Calculated properties

According to r2SCAN meta-GGA, BaMgAg2Te2F2 (space group No. 99) has a theoretical density of 6.323 g/cm3, a mean nearest-neighbor separation of 2.644 Å, a unit-cell parameter a of 4.201 Å, a cell length c of 9.981 Å and a mean Mg-site bond distance (CN = 4) of 2.303 Å. At the r2SCAN meta-GGA level, Sc4InB2S (space group No. 187) shows a theoretical density of 3.968 g/cm3, a mean nearest-neighbor separation of 2.561 Å, a unit-cell parameter a of 3.428 Å, a cell length c of 14.32 Å and a mean B-site bond distance (CN = 6) of 2.437 Å. At the r2SCAN meta-GGA level, the Hf-Zr-Mo-Cr compound HfZrMo3Cr (space group No. 160) shows a theoretical density of 9.770 g/cm3, a mean nearest-neighbor separation of 2.761 Å, an average distance from Hf to its 16 nearest neighbors of 3.126 Å and an average distance from Zr to its 16 nearest neighbors of 3.126 Å. According to HSE06 hybrid DFT, strontium telluride (SrTe2) (space group No. 15) has a theoretical density of 5.158 g/cm3, a mean nearest-neighbor separation of 3.020 Å, a unit-cell parameter a of 10.64 Å, a length of lattice vector b of 5.084 Å, a cell length c of 9.445 Å and a β (conventional cell) of 120.2 deg. At the r2SCAN meta-GGA level, the Ni-Mg-Ga compound NiMgGa (space group No. 38) shows a theoretical density of 5.210 g/cm3, a mean nearest-neighbor separation of 2.504 Å, a unit-cell parameter a of 4.252 Å, a length of lattice vector b of 5.378 Å, a cell length c of 8.515 Å and a mean Mg-site bond distance (CN = 10) of 2.791 Å. At the r2SCAN meta-GGA level, indium tungsten oxide (InWO4) (space group No. 65) shows a theoretical density of 8.280 g/cm3, a mean nearest-neighbor separation of 1.984 Å, a unit-cell parameter a of 6.781 Å, a length of lattice vector b of 7.007 Å, a cell length c of 3.062 Å and a mean In-site bond distance (CN = 6) of 2.145 Å. At the r2SCAN meta-GGA level, magnesium phosphide (MgP) (space group No. 139) shows a theoretical density of 1.908 g/cm3, a mean nearest-neighbor separation of 2.394 Å, a unit-cell parameter a of 4.560 Å, a cell length c of 9.257 Å and a mean Mg-site bond distance (CN = 7) of 2.857 Å. When CuInTe2 (chalcopyrite, I-42d) is measured, the density is 6.1 g/cm³. At the r2SCAN meta-GGA level, CuAu-ordered CuInTe2 (space group P-4m2) shows a theoretical density of 5.929 g/cm3, a mean nearest-neighbor separation of 2.649 Å, a unit-cell parameter a of 4.416 Å, a cell length c of 6.227 Å and a mean Te-site bond distance (CN = 4) of 2.707 Å. According to r2SCAN meta-GGA, ordered SrBr0.25Cl1.75 (space group No. 215) has a theoretical density of 3.217 g/cm3, a mean nearest-neighbor separation of 3.038 Å, a unit-cell parameter a of 7.049 Å, an average distance from Cl to its 4 nearest neighbors of 3.046 Å and an average distance from Br to its 4 nearest neighbors of 3.096 Å. According to r2SCAN meta-GGA, yttrium zirconium tantalum arsenide (Y4Zr3TaAs4) (space group No. 12) has a theoretical density of 7.079 g/cm3, a mean nearest-neighbor separation of 2.886 Å, a unit-cell parameter a of 5.737 Å, a length of lattice vector b of 15.82 Å, a cell length c of 5.740 Å and a β (conventional cell) of 91.38 deg. At the r2SCAN+D3(BJ) level, RbTaOI4 (space group No. 5) shows a theoretical density of 5.530 g/cm3, a mean nearest-neighbor separation of 2.621 Å, a unit-cell parameter a of 14.64 Å, a length of lattice vector b of 4.002 Å, a cell length c of 8.482 Å and a β (conventional cell) of 107.3 deg. According to r2SCAN meta-GGA, Al2B4N5Sb (space group No. 146) has a theoretical density of 4.076 g/cm3, a mean nearest-neighbor separation of 1.666 Å, a unit-cell parameter a of 5.078 Å, a cell length c of 15.82 Å and a mean Sb-site bond distance (CN = 3) of 2.164 Å. At the DFT (PBEsol) level, cerium chromium nitride (Ce3CrN) (space group No. 221) (remark: doubtful) shows a theoretical density of 7.469 g/cm3, a mean nearest-neighbor separation of 2.579 Å, a unit-cell parameter a of 4.764 Å and a mean Cr-site bond distance (CN = 12) of 3.369 Å. According to HSE06 hybrid DFT, Ga2AlAsSe2S (space group No. 8) has a theoretical density of 4.212 g/cm3, a mean nearest-neighbor separation of 2.333 Å, a unit-cell parameter a of 12.97 Å, a length of lattice vector b of 3.885 Å, a cell length c of 6.820 Å and a β (conventional cell) of 98.26 deg. According to DFT (PBEsol), HgSiTe (space group No. 31) has a theoretical density of 7.787 g/cm3, a mean nearest-neighbor separation of 2.723 Å, a unit-cell parameter a of 3.901 Å, a length of lattice vector b of 6.852 Å, a cell length c of 5.684 Å and a mean Te-site bond distance (CN = 5) of 2.837 Å. According to r2SCAN meta-GGA, Bi3Sb3WO12 (space group R3) has a theoretical density of 7.538 g/cm3, a mean nearest-neighbor separation of 2.002 Å, a unit-cell parameter a of 10.60 Å, a cell length c of 9.290 Å, an average distance from Bi to its 7 nearest neighbors of 2.575 Å and an average distance from Sb to its 7 nearest neighbors of 2.566 Å. According to r2SCAN meta-GGA, Y2ZrInN (space group P4/mmm) has a theoretical density of 6.335 g/cm3, a mean nearest-neighbor separation of 2.523 Å, a unit-cell parameter a of 4.808 Å, a cell length c of 4.511 Å and a mean Zr-site bond distance (CN = 2) of 2.256 Å. At the r2SCAN meta-GGA level, Heusler MnCo2Sb (space group No. 225) shows a theoretical density of 9.180 g/cm3, a mean nearest-neighbor separation of 2.587 Å, a unit-cell parameter a of 5.973 Å and a mean Sb-site bond distance (CN = 8) of 2.587 Å. At the DFT (PBEsol) level, cesium potassium lithium telluride (CsKLi2Te2) (space group No. 164) shows a theoretical density of 3.800 g/cm3, a mean nearest-neighbor separation of 3.136 Å, a unit-cell parameter a of 5.009 Å, a cell length c of 8.869 Å and a mean Li-site bond distance (CN = 7) of 3.067 Å. At the DFT (PBEsol) level, In2AuBi3 (space group Cm) shows a theoretical density of 10.57 g/cm3, a mean nearest-neighbor separation of 2.917 Å, a unit-cell parameter a of 6.170 Å, a length of lattice vector b of 5.979 Å, a cell length c of 9.292 Å and a β (conventional cell) of 105.1 deg. As measured, Sr3BPO3 (P63/mmc) has a = 5.259, c = 12.706 Å (diffraction). At the r2SCAN meta-GGA level, Sr3BPO3 (space group No. 194) shows a theoretical density of 3.833 g/cm3, a mean nearest-neighbor separation of 2.047 Å, a unit-cell parameter a of 5.262 Å, a cell length c of 12.74 Å and a d_avg (Sr site to first-shell neighbours) of 2.579 Å. According to r2SCAN meta-GGA, ordered Ta0.75Nb0.25W (space group No. 123) has a theoretical density of 16.95 g/cm3, a mean nearest-neighbor separation of 2.793 Å, a unit-cell parameter a of 3.229 Å, a cell length c of 12.89 Å and a mean Nb-site bond distance (CN = 8) of 2.793 Å. According to r2SCAN meta-GGA, PbHgSn2Se4 (space group Pmmm) has a theoretical density of 7.439 g/cm3, a mean nearest-neighbor separation of 2.948 Å, a unit-cell parameter a of 4.217 Å, a length of lattice vector b of 6.035 Å, a cell length c of 8.431 Å and a mean Hg-site bond distance (CN = 6) of 2.939 Å. At the r2SCAN meta-GGA level, the Ti-Mo-Cr compound Ti2MoCr (space group No. 225) (remark: not the ground state) shows a theoretical density of 6.438 g/cm3, a mean nearest-neighbor separation of 2.733 Å, a unit-cell parameter a of 6.311 Å and a mean Ti-site bond distance (CN = 8) of 2.733 Å.